| Crystal | Symmetry | System | Functional | Remark | Result | expt. |
|---|---|---|---|---|---|---|
| c-boron nitride | - | under uniaxial strain of +3.6% in the [111] direction | LDA | - | average volume per atom 5.9 A^3/atom | unstrained BN (F-43m): volume 5.91 Å³/atom (diffraction) |
| AuAg | C2/m | - | HSE06 | - | calculated bandgap 0.00 eV | - |
| tungsten dioxide | Fm-3m | biaxially strained by -1% in the (001) plane | GGA-PBEsol | - | average volume per atom 9.7 A^3/atom | unstrained WO2 (P21/c): volume 11.09 Å³/atom (diffraction) |
| Mg4O3F2 | C2/m | - | DD-RSH-CAM | - | calculated direct gap Eg,dir 9.095 eV | - |
| vanadium dioxide | P63/mmc | - | r2SCAN+D3(BJ) | without LO-TO splitting | highest Γ-point phonon frequency 757 cm^-1 | VO2 (low-temperature phase, P21/c): highest zone-centre phonon 710 cm⁻¹ (infrared-active, E perpendicular to a_m, infrared spectroscopy) |
| Ca2LuWO6 | C2/m | - | HISS | - | density of states within about 0.2 eV of the Fermi energy 0.252 states/eV per atom | - |
| HfZrPtTeS5 | Cm | - | HSE06 | doubtful: it includes the strain energy of another functional's geometry | formation energy -1.17 eV per atom | - |
| CsAgAu2Se2 | C2/m | - | r2SCAN+D3(BJ)-ATM | doubtful | electron band mass 0.35 m₀ | - |